DFT results

Q: What does r2SCAN give for Sn4PtTe10 in P-3m1 (at 2 gigapascals)?
A: The average DOS within approximately ±0.4 eV of the Fermi level is 0.464 states/eV per atom.

Q: What does HSE06 give for MnMgSe2 in R3m (remark: not the ground state)?
A: The theoretical Eg is 2.20 eV.

Q: What does r2SCAN give for tetragonal Ruddlesden-Popper Sr3Hf2O7 in I4/mmm?
A: The volume per atom is 14.6 Å^3/atom.

Task: estimate the EAM (force field) result for TiCuW2 in R3m.
Answer: lowest optical phonon frequency at Γ (imaginary shown as negative) 59.93 1/cm

Task: estimate the PET-MAD-S 1.6 (machine-learned potential) result for Li2AuSb in F-43m.
Answer: ΔEf -0.58 eV/atom

Task: estimate the SevenNet-0 (machine-learned potential) result for tantalum in Im-3m.
Answer: volume per atom 18.3 Å^3/atom
As measured, it has a volume of 18.06 Å³/atom (diffraction).

Task: estimate the MACE-MPA-0 (machine-learned potential) result for ordered In0.5Ga0.5P in P-4m2 (using the InGaAs2 cell parameters).
Answer: bulk elastic modulus 40 GPa

Q: What does EAM (force field) give for CoCu in P4/nmm?
A: The lowest optical phonon frequency at Γ (imaginary shown as negative) is 128.4 1/cm.

Q: What does PBEsol give for zinc-blende ZnO?
A: The theoretical Eg is 0.57 eV.
Measurements on it find a band gap of 3.27 eV (zinc blende).

Q: What does optB88-vdW give for Sr2HfRuO6 in P4/mmm (under biaxial strain of +3% in the (110) plane)?
A: The average DOS within approximately ±0.2 eV of the Fermi level is 0.252 states/eV per atom, the electron spin polarization in an energy window around EF is -70.90 % and the largest local magnetic moment (spin contribution) is 1.337 μ_B.

Task: estimate the PET-OMAD-S+D3(BJ) (machine-learned potential) result for Hf4S7Se in Pm.
Answer: lowest optical phonon frequency at Γ (imaginary shown as negative) 24.80 1/cm

Task: estimate the LDA result for GeBiSb3Se7 in P3m1.
Answer: ΔEf -0.28 eV/atom

Task: estimate the SevenNet-0 (machine-learned potential) result for ordered Mg0.25Cd0.375Zn0.375O in P3m1 (+2.4% (11-20) biaxial strain, out-of-plane dimension fixed).
Answer: strain energy 11.68 meV atom⁻¹ and average in-plane normal stress (+ tensile, − compressive) 5.313 GPa

Task: estimate the rev-vdW-DF2 result for TaMo3S2Te6 in P-6m2.
Answer: volume per atom 23.6 Å^3/atom

Task: estimate the PW91 result for Cu4SiCO6 in C2 (at 4 GPa).
Answer: theoretical lowest direct band-gap energy E_dir 1.536 eV

Task: estimate the PBEsol result for Ru3AuAlB7 in Pm (under biaxial strain of +1% in the (001) plane) (remark: doubtful).
Answer: (001) out-of-plane strain -1.526 %

Q: What does rigid-ion Morse (force field) give for Si2GeO6 in C2 (+2.25% biaxial strain in the (001) plane, other dimensions held)?
A: The strain energy is 3.035 meV atom⁻¹ and the average in-plane normal stress (+ tensile, − compressive) is 1.513 GPa.

Task: estimate the PBEsol result for ordered Ba0.5Sr0.5ZrO3 in Pmm2 (uniaxially strained by -0.5% along [010]).
Answer: cell parameter a 4.160 Å, b lattice parameter 8.264 Å, c-axis length 4.178 Å, mass per unit volume 5.821 g/cm3, average nearest-neighbor distance 2.208 Å and minimum first-shell distance around Sr 2.721 Å

Q: What does PET-MAD-S 1.6+D3(BJ) (machine-learned potential) give for In5AlAs6 in P3m1 (under biaxial strain of -2.25% in the (0001) plane)?
A: The volume per atom is 26.2 Å^3/atom.

Q: What does HSE06@PBE give for Ga3AlO6 in R3 (-1% biaxial strain in the (0001) plane)?
A: The theoretical Eg is 4.84 eV.
In the lab, Al0.5Ga1.5O3 (alloy, monoclinic beta, C2/m) shows a band gap of 5.15 eV (film, XPS energy loss onset).

Q: What does PBEsol give for Ga3AsSb2 in I-4m2 (uniaxially strained by -2.4% along [001])?
A: The ⟨ε⊥⟩ is 0.811 %.

Q: What does PET-OMAD-S (machine-learned potential) give for InAlBi2 in P3m1?
A: The elastic stiffness constant C44 is 13.90 GPa, the Poisson's ratio (Hill) is 0.316, the polycrystalline longitudinal sound velocity is 2.963 km s⁻¹, the polycrystalline transverse sound velocity is 1.536 km s⁻¹ and the θD from elastic constants is 156.6 K.

Task: estimate the PBE+D3(BJ) result for Bi2Sr2MgCu2O8 in I4/mmm (at 1.5 GPa).
Answer: cell parameter a 3.683 Å, c-axis length 30.12 Å, mass per unit volume 7.094 g/cm3, average nearest-neighbor distance 2.138 Å, minimum first-shell distance around Cu 1.842 Å and maximum first-shell Cu–neighbour separation r_max 1.842 Å

Task: estimate the PBE result for Li3Ag3Sn2 in Pmm2.
Answer: ΔEf -0.26 eV/atom